Computed values

[DFT-r2SCAN] magnesium cadmium zinc sulfide (MgCdZnS3) [R3m], uniaxial strain ε = -2% along [11-20]: c lattice constant = 29.59 angstrom, mass per unit volume = 3.696 g cm⁻³, ⟨dNN⟩ = 2.404 angstrom, shortest Cd–neighbor distance in the first coordination shell = 2.503 angstrom, maximum distance from Cd to its first-shell neighbors = 2.534 angstrom, average Poisson strain = 0.639 %
[DFT-r2SCAN] MAX-phase Ti2AlN, uniaxial strain ε = -1% along [1-100]: c lattice constant = 13.64 angstrom, mass per unit volume = 4.371 g cm⁻³, ⟨dNN⟩ = 2.255 angstrom, shortest Ti–neighbor distance in the first coordination shell = 2.066 angstrom, maximum distance from Ti to its first-shell neighbors = 2.077 angstrom, average Poisson strain = 0.200 %; vs expt.: unstrained Ti2AlN (MAX phase, P63/mmc): c = 13.59 Å (powder, X-ray diffraction); unstrained Ti2AlN (P63/mmc): density 4.3 g/cm³
[DFT-r2SCAN] Sr-Pt compound SrPt5 [P6/mmm], +1.2% equibiaxial strain in (10-10): c lattice constant = 4.411 angstrom, mass per unit volume = 15.55 g cm⁻³, ⟨dNN⟩ = 2.771 angstrom, shortest Sr–neighbor distance in the first coordination shell = 3.112 angstrom, maximum distance from Sr to its first-shell neighbors = 3.531 angstrom, relative change in the (10-10) interplanar spacing = -1.130 %; vs expt.: unstrained SrPt5 (Cu5Ca type, P6/mmm): a = 5.397, c = 4.364 Å (X-ray diffraction), density 16.14 g/cm³
[DFT-r2SCAN] Hf3O [R-3c] (remark: doubtful: two programs disagree under PBEsol): c lattice constant = 15.29 angstrom
[DFT-r2SCAN] strontium palladium phosphide (SrPdP) [I41md], uniaxial strain ε = -0.5% along [100]: c lattice constant = 14.45 angstrom, mass per unit volume = 5.756 g cm⁻³, ⟨dNN⟩ = 2.676 angstrom, shortest Sr–neighbor distance in the first coordination shell = 3.191 angstrom, maximum distance from Sr to its first-shell neighbors = 3.236 angstrom, average Poisson strain = 0.137 %
[r²SCAN+D3(BJ)] Al2SeS [Cm] (remark: doubtful: two programs disagree under rev-vdW-DF2): c lattice constant = 5.480 angstrom
[DFT-r2SCAN] Sn2Ge3C [P3m1], -1.2% equibiaxial strain in (10-10): c lattice constant = 9.768 angstrom, mass per unit volume = 5.856 g cm⁻³, ⟨dNN⟩ = 2.280 angstrom, shortest Ge–neighbor distance in the first coordination shell = 1.989 angstrom, maximum distance from Ge to its first-shell neighbors = 2.536 angstrom, relative change in the (10-10) interplanar spacing = 0.757 %
[DFT-r2SCAN] V2Sn [I4/mmm], -1% biaxial strain in the (100) plane: c lattice constant = 8.790 angstrom, mass per unit volume = 7.870 g cm⁻³, ⟨dNN⟩ = 2.637 angstrom, shortest Sn–neighbor distance in the first coordination shell = 2.770 angstrom, maximum distance from Sn to its first-shell neighbors = 2.817 angstrom, relative change in the (100) interplanar spacing = 1.050 %
[DFT-r2SCAN] La2NiP2 [I4/mmm], -1.5% biaxial strain in the (100) plane: c lattice constant = 13.75 angstrom, mass per unit volume = 5.439 g cm⁻³, ⟨dNN⟩ = 2.397 angstrom, shortest La–neighbor distance in the first coordination shell = 2.824 angstrom, maximum distance from La to its first-shell neighbors = 2.980 angstrom, relative change in the (100) interplanar spacing = 0.841 %
[DFT-HSE06] MgCN2 [R-3m], uniaxial strain ε = -1.6% along [11-20]: c lattice constant = 14.13 angstrom, mass per unit volume = 2.478 g cm⁻³, ⟨dNN⟩ = 1.462 angstrom, shortest N–neighbor distance in the first coordination shell = 1.221 angstrom, maximum distance from N to its first-shell neighbors = 1.221 angstrom, average Poisson strain = 0.318 %; vs expt.: unstrained MgCN2 (R-3m): a = 3.273, c = 14.128 Å (powder X-ray diffraction)
[DFT-r2SCAN] Fe3N2 [I4/mmm] (remark: not the ground state; doubtful: the cells may be in different spin or electronic states, so their differences needn't come from the stated change): c lattice constant = 11.62 angstrom, mass per unit volume = 6.604 g cm⁻³, ⟨dNN⟩ = 1.933 angstrom, shortest Fe–neighbor distance in the first coordination shell = 1.850 angstrom, maximum distance from Fe to its first-shell neighbors = 2.076 angstrom
[DFT-PBEsol] InHBr [Immm] (remark: doubtful): c lattice constant = 15.34 angstrom
[DFT-r2SCAN] calcium gold silver germanide (CaAuAgGe2) [F222]: c lattice constant = 10.68 angstrom, mass per unit volume = 8.014 g cm⁻³, ⟨dNN⟩ = 2.676 angstrom, average distance between Ge and its 5 nearest neighbours = 2.583 angstrom
[DFT-HSE06] LiAg2SbS4 [I-4], uniaxial strain ε = -1% along [110]: c lattice constant = 11.30 angstrom, mass per unit volume = 4.177 g cm⁻³, ⟨dNN⟩ = 2.417 angstrom, shortest Sb–neighbor distance in the first coordination shell = 2.352 angstrom, maximum distance from Sb to its first-shell neighbors = 2.353 angstrom, average Poisson strain = 0.351 %
[DFT-r2SCAN] cesium silver magnesium telluride (CsAgMgTe2) [I-4m2], uniaxial strain ε = +3% along [100]: c lattice constant = 15.82 angstrom, mass per unit volume = 5.004 g cm⁻³, ⟨dNN⟩ = 3.090 angstrom, shortest Te–neighbor distance in the first coordination shell = 2.856 angstrom, maximum distance from Te to its first-shell neighbors = 2.887 angstrom, average Poisson strain = -0.647 %
[DFT-HSE06] Mg2Zn3SSe4 [R3m], -1.6% equibiaxial strain in (10-10): c lattice constant = 49.21 angstrom, mass per unit volume = 4.226 g cm⁻³, ⟨dNN⟩ = 2.442 angstrom, shortest Zn–neighbor distance in the first coordination shell = 2.332 angstrom, maximum distance from Zn to its first-shell neighbors = 2.479 angstrom, relative change in the (10-10) interplanar spacing = 1.421 %
[r²SCAN+D3(BJ)] silver hafnium iodide (Ag2HfI6) [R-3] (remark: doubtful): c lattice constant = 20.37 angstrom
[DFT-HSE06] NaAgCdGeSe4 [I-4], uniaxial strain ε = +1% along [100]: c lattice constant = 10.68 angstrom, mass per unit volume = 4.720 g cm⁻³, ⟨dNN⟩ = 2.509 angstrom, shortest Cd–neighbor distance in the first coordination shell = 2.665 angstrom, maximum distance from Cd to its first-shell neighbors = 2.668 angstrom, average Poisson strain = -0.436 %
[DFT-r2SCAN] D022 VPt3 [I4/mmm], +1% biaxial strain in the (100) plane: c lattice constant = 7.983 angstrom, mass per unit volume = 17.77 g cm⁻³, ⟨dNN⟩ = 2.729 angstrom, shortest Pt–neighbor distance in the first coordination shell = 2.729 angstrom, maximum distance from Pt to its first-shell neighbors = 2.798 angstrom, relative change in the (100) interplanar spacing = -1.091 %; vs expt.: unstrained VPt3 (I4/mmm): a = 3.861, c = 7.824 Å (diffraction)
[DFT-HSE06] LiY2AuO2Te2 [P-4m2], uniaxial strain ε = +2.4% along [100]: c lattice constant = 9.627 angstrom, mass per unit volume = 6.977 g cm⁻³, ⟨dNN⟩ = 2.524 angstrom, shortest Li–neighbor distance in the first coordination shell = 2.799 angstrom, maximum distance from Li to its first-shell neighbors = 2.877 angstrom, average Poisson strain = -0.663 %
[DFT-HSE06] tetragonal PtS, uniaxial strain ε = -0.5% along [100]: c lattice constant = 6.070 angstrom, mass per unit volume = 10.15 g cm⁻³, ⟨dNN⟩ = 2.315 angstrom, shortest Pt–neighbor distance in the first coordination shell = 2.314 angstrom, maximum distance from Pt to its first-shell neighbors = 2.317 angstrom, average Poisson strain = 0.104 %; vs expt.: unstrained PtS (B17 cooperite, P42/mmc): c = 6.1 Å; unstrained PtS (cooperite, P42/mmc): density 10.292 g/cm³ (from unit cell)
[DFT-HSE06] zinc sulfide (ZnS) [P63mc], uniaxial strain ε = +1% along [1-100]: c lattice constant = 50.03 angstrom, mass per unit volume = 4.035 g cm⁻³, ⟨dNN⟩ = 2.350 angstrom, shortest Zn–neighbor distance in the first coordination shell = 2.350 angstrom, maximum distance from Zn to its first-shell neighbors = 2.359 angstrom, average Poisson strain = -0.280 %; vs expt.: unstrained ZnS (16-layer polytype, P63mc): a = 3.82, c = 50.08 Å (diffraction); unstrained ZnS (phase not stated): density 4 g/cm³ (powder, typical pigment grade)
[DFT-r2SCAN] Sr-Ag-Ga compound SrAg2Ga [R-3m], uniaxial strain ε = -0.8% along [1-100]: c lattice constant = 16.09 angstrom, mass per unit volume = 6.367 g cm⁻³, ⟨dNN⟩ = 2.813 angstrom, shortest Ga–neighbor distance in the first coordination shell = 2.680 angstrom, maximum distance from Ga to its first-shell neighbors = 2.703 angstrom, average Poisson strain = 0.248 %
[DFT-HSE06] Li2TlPO4 [I-42m], uniaxial strain ε = -1% along [100]: c lattice constant = 7.286 angstrom, mass per unit volume = 5.149 g cm⁻³, ⟨dNN⟩ = 1.831 angstrom, shortest O–neighbor distance in the first coordination shell = 1.549 angstrom, maximum distance from O to its first-shell neighbors = 1.549 angstrom, average Poisson strain = 0.464 %
[DFT-PBEsol] Mn-Fe-Al compound MnFeAl2 [P4/mmm], +2% equibiaxial strain in (100): c lattice constant = 6.027 angstrom, mass per unit volume = 5.559 g cm⁻³, ⟨dNN⟩ = 2.488 angstrom, shortest Al–neighbor distance in the first coordination shell = 2.453 angstrom, maximum distance from Al to its first-shell neighbors = 2.909 angstrom, relative change in the (100) interplanar spacing = -1.598 %
[DFT-HSE06] Cd2Zn3S2Se3 [R3m], +2% equibiaxial strain in (11-20): c lattice constant = 51.29 angstrom, mass per unit volume = 4.866 g cm⁻³, ⟨dNN⟩ = 2.474 angstrom, shortest Cd–neighbor distance in the first coordination shell = 2.540 angstrom, maximum distance from Cd to its first-shell neighbors = 2.676 angstrom, relative change in the (11-20) interplanar spacing = -1.571 %
[DFT-r2SCAN] Lu2Al2GaN5 [R-3m], -3.6% uniaxial strain along [1-100]: c lattice constant = 37.77 angstrom, mass per unit volume = 8.696 g cm⁻³, ⟨dNN⟩ = 2.072 angstrom, shortest N–neighbor distance in the first coordination shell = 2.022 angstrom, maximum distance from N to its first-shell neighbors = 2.299 angstrom, average Poisson strain = 1.148 %
[DFT-r2SCAN] MgZnC4N4S4 [I-4] (remark: doubtful: two programs disagree under PBEsol): c lattice constant = 5.007 angstrom
[DFT-r2SCAN] CdSiBi2 [I-42d], uniaxial strain ε = -2% along [100]: c lattice constant = 12.55 angstrom, mass per unit volume = 6.926 g cm⁻³, ⟨dNN⟩ = 2.746 angstrom, shortest Cd–neighbor distance in the first coordination shell = 2.892 angstrom, maximum distance from Cd to its first-shell neighbors = 2.892 angstrom, average Poisson strain = 0.762 %
[DFT-HSE06] lead tin titanium oxide (Pb3SnTi2O9) [P4mm] (remark: doubtful: two programs disagree under PBEsol): c lattice constant = 14.17 angstrom
[DFT-r2SCAN] Si3C2Ge [I-4m2], +3% equibiaxial strain in (100): c lattice constant = 15.12 angstrom, mass per unit volume = 3.700 g cm⁻³, ⟨dNN⟩ = 1.995 angstrom, shortest Ge–neighbor distance in the first coordination shell = 2.317 angstrom, maximum distance from Ge to its first-shell neighbors = 2.377 angstrom, relative change in the (100) interplanar spacing = -3.375 %
[DFT-HSE06] RbMg4P2As [P4/mmm], uniaxial strain ε = +1.2% along [100]: c lattice constant = 10.43 angstrom, mass per unit volume = 2.610 g cm⁻³, ⟨dNN⟩ = 2.727 angstrom, shortest As–neighbor distance in the first coordination shell = 2.771 angstrom, maximum distance from As to its first-shell neighbors = 2.784 angstrom, average Poisson strain = -0.172 %